First-principles data

Cd3ZnSe4 (I-42m); DFT (LDA) (remark: without LO-TO splitting); top zone-centre optical mode: 219 cm⁻¹
Pt2AgGa (I4/mmm); hybrid DFT (HSE06) (remark: without LO-TO splitting); top zone-centre optical mode: 205 cm⁻¹
cadmium monoxide (R3m), +2% strain along [0001], no Poisson relaxation; DFT (r2SCAN) (remark: without LO-TO splitting); top zone-centre optical mode: 455 cm⁻¹; vs lab value: unstrained CdO (rocksalt, Fm-3m): highest zone-centre phonon = 262 cm⁻¹ (infrared measurements)
cubic aluminium antimonide, shear strain of +1.5% between the [110] and [001] directions; PET-OMAD-S (machine-learned potential) (remark: without LO-TO splitting); top zone-centre optical mode: 312 cm⁻¹; vs lab value: unstrained AlSb (F-43m): highest zone-centre phonon = 319 cm⁻¹ (infrared reststrahlen reflectivity)
Sn3Si (Pmma); DFT (r2SCAN) (remark: without LO-TO splitting); top zone-centre optical mode: 325 cm⁻¹
ZrSe2 (P63mc); DFT (LDA) (remark: without LO-TO splitting); top zone-centre optical mode: 264 cm⁻¹
Zr3W2 (I4/mmm), using the Ta3W2 cell parameters; DFT (r2SCAN) (remark: without LO-TO splitting); top zone-centre optical mode: 244 cm⁻¹
Au3Ag2 (I4/mmm); EAM (force field) (remark: without LO-TO splitting); top zone-centre optical mode: 148 cm⁻¹